Calculated properties

According to DFT (PBE), tetragonal CGeSi14 (P-42m, No. 111) has an elastic constant C44 of 78.70 GPa. At the PET-OMat-S (machine-learned potential) level, monoclinic PtNi3Ge2Si2 (Pm, No. 6) shows a bulk modulus K of 149 GPa. At the PBE+U level, trigonal Li2Mn6HgO12 (P-3, No. 147) shows a volume per atom of 10.4 A^3/atom. At the DFT (PBE) level, Fe2CoPd2Ni (Amm2) (+3% uniaxial strain along [010], other dimensions held) shows a magnetization M of 1.51 μ_B/atom. At the MACE-MPA-0 (machine-learned potential) level, hexagonal Co4GeTi (P-6m2, No. 187) shows a bulk modulus K of 199 GPa. According to optB88-vdW, TaMo3S5Se3 (Pm) (+0.75% uniaxial strain along [001]) has a theoretical electronic band gap of 0.00 eV. According to DFT (PBE), TiVCSn (P3m1) (at 12 GPa) has an average DOS within approximately ±0.2 eV of the Fermi level of 0.830 states/eV per atom, a DOS spin polarization near EF of 12.95 % and a highest spin moment of any atom of 0.417 Bohr magnetons. According to DFT (PBE), trigonal HfZr2S6 (P-3m1, No. 164) has a volume per atom of 20.3 A^3/atom. At the DFT (PBEsol) level, a nanosheet of FeBr2 (iron(II) bromide) (biaxially strained in plane by +3%) shows a work function of 5.23 eV. When SrRuO3 (orthorhombic distorted perovskite (GdFeO3 type), Pnma) is measured, the saturation moment per atom is 0.28 μB (high-field magnetization). At the DFT (PBE) level, cubic SRO (Pm-3m, No. 221) shows a magnetization M of 0.32 μ_B/atom. At the r2SCAN meta-GGA level, tetragonal PbSc2SnO6 (P4/mmm, No. 123) shows a formation enthalpy of -2.06 eV per atom. According to DFT (PBE), anti-Ruddlesden–Popper Ca4As2O (I4/mmm) (+2% uniaxial strain along [001]) has a conduction-band effective mass of 0.27 m₀. Experiment gives Ni2Si (orthorhombic, Pnma) a formation enthalpy of -34.1 kcal/mol (298 K). According to DFT-LDA, theta-Ni2Si (P63/mmc) (remark: doubtful: it includes the strain energy of another functional's geometry) has a formation enthalpy of -0.59 eV per atom. According to HSE06@PBE, rhombohedral Cs4AlNbBr12 (R-3m, No. 166) has a theoretical smallest valence-to-conduction band gap at the same k-point of 1.742 eV. At the mBJ level, trigonal K3Sb2Cl9 (P321, No. 150) ((0001) plane strained biaxially by +3%) shows a directional harmonic mean hole mass ⟨1/mh*⟩⁻¹ of 0.874 m₀. At the PET-OMAD-S (machine-learned potential) level, monoclinic SnGeSe2 (Pm, No. 6) shows a volume per atom of 24.7 A^3/atom. According to CHGNet 0.3.0 (machine-learned potential), rhombohedral Ti4C3N (R-3m, No. 166) has a volume per atom of 10.0 A^3/atom. Experimentally, Mn3O4 (spinel, I41/amd) at ambient pressure has a saturation moment per atom of 0.2643 μB (single crystal, magnetometry). According to WC, cubic Mn3O4 (manganese(II,III) oxide) (Fd-3m, No. 227) (under 8 GPa) has a magnetization M of 0.11 μ_B/atom. According to PBE+D3, tetragonal La6ZnGeC2 (P4/mmm, No. 123) has a formation enthalpy of -0.17 eV per atom. According to HSE06@PBE, a nanosheet of Mo2SeS3 (biaxially strained in plane by -0.8%) has a theoretical smallest valence-to-conduction band gap at the same k-point of 2.192 eV. At the PBE0@PBE level, CuPt-ordered GaAlAs2 (R3m, No. 160) (under 2 GPa) shows a theoretical electronic band gap of 2.42 eV. At the DFT (PBE) level, hexagonal HfPt6Si6 (P6/mmm, No. 191) (remark: doubtful: it includes the strain energy of another functional's geometry) shows a formation enthalpy of -0.36 eV per atom. At the DFT (PBEsol) level, monoclinic TaNb3AsP3 (Cm, No. 8) ((001) plane strained biaxially by +2%) (remark: doubtful) shows an average DOS within approximately ±0.2 eV of the Fermi level of 0.151 states/eV per atom. At the GFN1-xTB (tight binding) level, trigonal NbW3S6Se2 (P3m1, No. 156) shows an average DOS within approximately ±0.4 eV of the Fermi level of 0.289 states/eV per atom.